Calculated properties

monoclinic Cu2La2Ni(20-1) surface [C2/m, no. 12], nonmagnetic calculation; r2SCAN meta-GGA; work function 2.73 eV
monoclinic AsCo4Ge3(011) surface [Pm, no. 6]; RPBE (remark: on the Ge side of (011), next to Co); barrier to splitting adsorbed H2 in RPBE 0.07 eV; energy of H2's fragments side by side in RPBE -0.05 eV
Pd3Cu22Ag2Au9 [C2/m]; r2SCAN meta-GGA; bulk modulus 155 GPa
LuCo2Si2 [I4/mmm]; r2SCAN meta-GGA; computed band gap 0.00 eV
Ta7Al [Im-3m]; GGA-PBEsol; bulk modulus 200 GPa
trigonal C7Na2Ta6 [P-3m1, no. 164]; r2SCAN meta-GGA; density 10.44 g/cm³; cohesive energy 7.28 eV/atom; states at Fermi level 0.158 per eV per atom
TaWFeCoGeSi [P1]; TASK; computed band gap 0.85 eV
Rb2HgSe2 [C2/m]; Slack's formula on r²SCAN+rVV10's elastic constants; lattice thermal conductivity at 300 K by Slack's formula 0.3 W/(m K)
monoclinic Dy12O41Si11Ti [Cm, no. 8]; r2SCAN meta-GGA; density 5.71 g/cm³; energy above competing phases 33 meV/atom
rhombohedral Ba3O9W2 [R-3c, no. 167]; HSE06 hybrid DFT; computed band gap 5.02 eV
K2SbOF5 [P21/m]; r2SCAN meta-GGA; computed least direct gap 3.85 eV; computed band gap with spin-orbit coupling 3.81 eV
C40 tantalum disilicide; r2SCAN meta-GGA; volume 14.4 Å³ per atom [observed: volume 14.47 Å³/atom (diffraction)]
tetragonal Al9CsIr2 [P4/mbm, no. 127]; r2SCAN meta-GGA; volume 22.0 Å³ per atom
orthorhombic FO7SbZn5 [Pmn2_1, no. 31]; HSE06 hybrid DFT; volume 11.4 Å³ per atom
triclinic BeCa7F48Nb8 [P1, no. 1]; r2SCAN meta-GGA; bulk modulus 8 GPa
monoclinic F7SnY(001) surface [P2_1, no. 4], against: Si; band alignment (HSE06, as a correction to r²SCAN+rVV10); barrier for electrons from silicon by HSE06 at the most stable face -0.28 eV; barrier for holes from silicon by HSE06 at the most stable face 6.64 eV; limiting barrier from silicon by HSE06 -0.28 eV
trigonal AgLi2S6Sc3(10-10) surface [P31m, no. 157]; r2SCAN meta-GGA; surface energy 0.72 J/m²
ZrSn3O8 [P2/m], (20-1) surface; r2SCAN meta-GGA; ionization potential 7.69 eV
monoclinic Ge2Li4Se6TeZn [Cc, no. 9]; the study of doping limits (r²SCAN+rVV10, against HSE06's band edges); n-type doping limit below the conduction-band bottom 1.09 eV
monoclinic BaRh2Se4 [P2_1/m, no. 11], start: r²SCAN; GW (G₀W₀@r²SCAN); computed band gap 1.50 eV
pyrochlore dysprosium digermanate(211) surface; r2SCAN meta-GGA (remark: 4f levels left out); ionization potential 6.06 eV
NiAs-type magnesium selenide; r2SCAN meta-GGA; density 4.19 g/cm³; energy above competing phases 25 meV/atom; cohesive energy 3.57 eV/atom [observed: MgSe (phase not stated): cohesive energy 662 kJ/mol (heats of formation); MgSe (rock salt, Fm-3m): density 4.21 g/cm³]
rhombohedral MoN3TiV [R3, no. 146]; GGA-PBEsol; density 7.14 g/cm³; energy above competing phases 7 meV/atom; states at Fermi level 0.09 per eV per atom
orthorhombic N2O6Sc7 [Cmcm, no. 63]; r2SCAN meta-GGA; energy of formation -3.15 eV per atom
monoclinic InLiMg14S15Se [Cm, no. 8]; HSE06 hybrid DFT; computed band gap with spin-orbit coupling 3.85 eV; density 2.32 g/cm³; energy above competing phases 25 meV/atom
Pd3Bi2S2 [I213]; GGA-PBEsol; volume 20.4 Å³ per atom
monoclinic lutetium sesquitelluride [C2/m, no. 12]; r²SCAN+D4; shear modulus 18 GPa; Young's modulus 45 GPa
hexagonal C3Pd2W4(0001) surface [P6_3/mmc, no. 194]; r2SCAN meta-GGA; work function 4.02 eV
monoclinic Bi23O40Sr7 [C2/m, no. 12]; r²SCAN+rVV10; volume 18.4 Å³ per atom
tetragonal BaNi4O16SrV4 [I-4c2, no. 120]; r²SCAN+U; net moment 0.00 μB per atom
cubic CCo2Ta4 [Fd-3m, no. 227]; r2SCAN meta-GGA; shear modulus 126 GPa; Young's modulus 324 GPa
Ga2Te5 [I4/m], (100) surface; r²SCAN+rVV10; surface energy 0.33 J/m²